First-principles data

Calculations on the (0001) surface plane of dhcp cobalt metal (space group P6<sub>3</sub>/mmc) (film 13.9 angstroms in thickness) with LDA yield an average DOS within approximately ±0.2 eV of the Fermi level of 0.906 states/eV per atom, a spin polarisation in the vicinity of the Fermi level of -59.77 % and a maximum local spin moment of 1.672 Bohr magnetons.

With GGA-PBEsol, we obtain for substitutional Zn on the Ga site (site 2 of 3) in rhombohedral ordered In<sub>0.5</sub>Ga<sub>1.5</sub>O<sub>3</sub> (space group R3) (8.33% Zn-doped) a total spin moment per cell of 1 Bohr magnetons and a maximum local spin moment of 0.112 Bohr magnetons.

With PBE+D3(BJ), we obtain for In3AlGa2S3Se3 (space group Cm) a V/N of 25.2 Å³ per atom.

Calculations on a 2D sheet of rhombohedral CrTiI<sub>6</sub> (space group R3) (thickness of 3 layers) with PBE+D3(BJ) yield a theoretical energy gap of 0.00 eV.

Calculations on trigonal ordered NbSe<sub>1.5</sub>Te<sub>0.5</sub> (space group P3m1) (at a (0001) biaxial strain of +1%) with r²SCAN+rVV10 (remark: doubtful) yield an average DOS within approximately ±0.4 eV of the Fermi level of 0.702 states/eV per atom.

Calculations on the (110) surface plane of monoclinic Li<sub>3</sub>Na<sub>3</sub>Cl<sub>4</sub>I<sub>2</sub> (space group P2/m) (film 10.4 angstroms in thickness) with GGA-PBE (remark: doubtful: it includes the strain energy of another functional's geometry) yield an E<sub>surf</sub> of 0.32 J/m^2.

With GGA-PBEsol, we obtain for the (110) surface plane of tetragonal ordered Sn<sub>0.5</sub>Ge<sub>0.5</sub>Te (space group P4/mmm) (film 15.3 angstroms in thickness) a mean NN distance of 2.912 Å, a separation of the film's two opposite outermost atomic planes of 12.33 Å and a shortest interatomic distance of 2.760 Å.

Calculations on the (111) surface plane of cubic Pd (palladium) (space group Fm-3m) (film 20.5 angstroms in thickness) with GGA-PBEsol yield a theoretical energy gap of 0.00 eV. Experiment gives bulk Pd (Fm-3m) a band gap of 0 eV (a metal, no gap).

With r²SCAN+D3(BJ), we obtain for monoclinic SeS<sub>2</sub> (selenium disulphide) (space group C2) (remark: doubtful) an electron effective mass of 0.37 m_e.

With GGA-PBE, we obtain for monoclinic NaLiCO<sub>3</sub> (sodium lithium carbonate) (space group C2/m) an electron effective mass of 0.70 m_e.

Calculations on a 2D sheet of orthorhombic WTe<sub>2</sub> (tungsten(IV) telluride) (space group Pmn2<sub>1</sub>) (thickness of 2 layers) with LDA yield a work function Φ of 4.74 eV. Measurements on WTe2 (Pmn21) find a work function of 4.9 eV ((001) face, laser ARPES).

Calculations on FeAs2 (space group Pnnm) with GGA-PBEsol yield a theoretical energy gap of 0.26 eV. As measured, it has a band gap of 0.2 eV (marcasite).

With PBE+D3(BJ), we obtain for a sheet of LuTlAsCl (space group R3m) (1 layer) an energy of cleavage of 0.26 J/m^2.

Calculations on tetragonal ordered Ta<sub>0.75</sub>Nb<sub>0.25</sub>C (space group P4/mmm) with GGA-PBE yield a cell length a of 3.164 Å and a unit cell dimension c of 8.963 Å.

Calculations on TaNb2Si6 (space group C222) with revTPSS (remark: doubtful: it includes the strain energy of another functional's geometry) yield an excess enthalpy over a mechanical mixture of P6222 TaSi<sub>2</sub> and P6222 NbSi<sub>2</sub> of -0.838 meV/atom.

Calculations on the (010) surface plane of monoclinic SnGeSb<sub>2</sub>Te<sub>5</sub> (space group Cm) (film 12.4 angstroms in thickness) with HSE yield a theoretical minimum vertical band gap of 0.797 eV.